DFT-HSE06 run on Zr5W (space group P-1) finished: volume per atom = 22.0 A^3/atom
SevenNet-0 (machine-learned potential) run on ZrMnRh2 (space group Fm-3m) finished: volume per atom = 16.2 A^3/atom
DFT-PBEsol run on Mn2NbZr (space group P4/mmm) finished: volume per atom = 14.7 A^3/atom
r2SCAN+SOC run on Al5Ta4 (space group I4/mmm) finished: volume per atom = 16.3 A^3/atom
r2SCAN+D3(BJ) run on GaIn7Se8 (space group Cm) finished: volume per atom = 28.9 A^3/atom
DFT-HSE06 run on BeSnPSb (space group Cc) finished: volume per atom = 23.4 A^3/atom
MACE-MPA-0 (machine-learned potential) run on ThNa2K2O4 (space group C2/m) finished: volume per atom = 19.2 A^3/atom
r2SCAN+D4 run on CsRbAs3 (space group Fmmm) finished: volume per atom = 37.6 A^3/atom
SevenNet-l3i5 (machine-learned potential) run on ZnLiNaSe2 (space group C2/m) finished: volume per atom = 22.9 A^3/atom
DFT-PBEsol run on cobalt monosilicide (CoSi) (space group P21/c) finished: volume per atom = 10.6 A^3/atom
DFT (LDA) run on Cd3SnS4 (space group I-42m) finished: volume per atom = 26.1 A^3/atom
MACE-MPA-0 (machine-learned potential) run on NiCo2Fe2 (space group R3m) finished: volume per atom = 11.5 A^3/atom
DFT-r2SCAN run on AcCsS2 (space group R3m) finished: volume per atom = 35.3 A^3/atom
DFT-r2SCAN run on Zn6S2TeSe3 (space group P1) finished: volume per atom = 22.5 A^3/atom
DFT-PBEsol run on Sc2Zr3Ni2 (space group C2/m) finished: volume per atom = 19.1 A^3/atom
DFT-r2SCAN run on HgZn5Te6 (space group P31m) finished: volume per atom = 29.6 A^3/atom
SevenNet-l3i5 (machine-learned potential) run on Co3Fe (space group P-3m1) finished: volume per atom = 10.4 A^3/atom
DFT-r2SCAN run on barium dioxide (BaO2) (space group Pnma) finished: volume per atom = 20.3 A^3/atom [lab value: BaO2 (I4/mmm): volume 16.52 Å³/atom (diffraction)]
PET-OMat-S (machine-learned potential) run on Zr6GeBi2 (space group P-62m) finished: volume per atom = 22.9 A^3/atom
DFT-PBEsol run on YLu3As2SbBi (space group Pm) finished: volume per atom = 25.3 A^3/atom
PET-OMat-S (machine-learned potential) run on AuNi2ZrHf (space group Cmmm) finished: volume per atom = 16.3 A^3/atom
DFT-HSE06 run on Y3Sc3AsS5 (space group Cm) finished: volume per atom = 19.7 A^3/atom
DFT-r2SCAN run on TaCaN2 (space group R-3m) finished: volume per atom = 12.1 A^3/atom
DFT-PBEsol run on WTaAs2 (space group Pmn21) finished: volume per atom = 16.7 A^3/atom
r2SCAN+rVV10 run on Ni5Ir4 (space group I4/mmm) finished: volume per atom = 12.1 A^3/atom
DFT-r2SCAN run on GaB4P4Sb (space group I-4) finished: volume per atom = 14.3 A^3/atom
DFT-PBEsol run on Ga2ScAlO6 (space group R3) finished: volume per atom = 9.9 A^3/atom
r2SCAN+D3(BJ) run on W4S6TeSe (space group Pm) finished: volume per atom = 19.2 A^3/atom
PET-OMAD-S (machine-learned potential) run on PdMg2 (space group I4/mcm) finished: volume per atom = 18.7 A^3/atom
SG4 run on AlAuS2 (space group C2/m) finished: volume per atom = 18.9 A^3/atom
DFT-PBEsol run on Sn6CuAu2Ni3 (space group P-3m1) finished: volume per atom = 18.6 A^3/atom
MACE-MPA-0 (machine-learned potential) run on Pt3Mo (space group Pmmm) finished: volume per atom = 15.4 A^3/atom